{"formula": "GeSi7", "sg": "Cm", "case": "-1.6% biaxial strain in the (001) plane", "xc": "GFN1-xTB (tight binding)", "V/N [Å3/atom]": 21.9}
{"formula": "RbNaTeCl6", "sg": "P312", "xc": "LDA", "V/N [Å3/atom]": 30.2}
{"formula": "NiZrF6", "sg": "Fm-3m", "case": "under biaxial strain of +0.75% in the (001) plane", "xc": "r²SCAN", "V/N [Å3/atom]": 16.2}
{"formula": "NaS", "sg": "P-6m2", "expt.": "NaS (R-3m): volume 26.23 Å³/atom (diffraction)", "xc": "r²SCAN", "V/N [Å3/atom]": 22.4}
{"formula": "SnSe2", "sg": "Fd-3m", "expt.": "SnSe2 (P-3m1): volume 25.64 Å³/atom (diffraction)", "xc": "r²SCAN", "V/N [Å3/atom]": 27.2}
{"formula": "MoW3O12", "sg": "Pm", "xc": "PET-OMAD-S (machine-learned potential)", "V/N [Å3/atom]": 13.9}
{"formula": "ordered TiPdNiIn0.5Al0.5", "sg": "P-4m2", "xc": "HSE", "V/N [Å3/atom]": 14.5}
{"formula": "AgBiOSe", "sg": "P4/nmm", "case": "under biaxial strain of -3% in the (110) plane", "xc": "GGA-PBEsol", "V/N [Å3/atom]": 17.8}
{"formula": "In3Al3P5Bi", "sg": "P3m1", "xc": "GGA-PBEsol", "V/N [Å3/atom]": 24.3}
{"formula": "Rb2NaCaF6", "sg": "Fm-3m", "xc": "mBEEF", "V/N [Å3/atom]": 18.0}
{"formula": "zinc-blende CdS", "sg": "F-43m", "expt.": "volume 24.81 Å³/atom (diffraction)", "xc": "rev-vdW-DF2", "V/N [Å3/atom]": 25.6}
{"formula": "Ba2ScLiO4", "sg": "P4/mmm", "xc": "MACE-MPA-0 (machine-learned potential)", "V/N [Å3/atom]": 17.6}
{"formula": "Ag2ZnI4", "sg": "P-42m", "xc": "optB88-vdW", "V/N [Å3/atom]": 36.9}
{"formula": "LiFeF4", "sg": "Cmmm", "case": "ε_[100] = +0.8%, uniaxial", "xc": "MACE-MPA-0 (machine-learned potential)", "V/N [Å3/atom]": 12.1}
{"formula": "Rb2HfCl2I4", "sg": "C2/m", "case": "-1% uniaxial strain along [100]", "xc": "HSEsol", "V/N [Å3/atom]": 36.9}
{"formula": "ordered TiGe0.5Si1.5", "sg": "Pmm2", "xc": "LDA", "V/N [Å3/atom]": 14.0}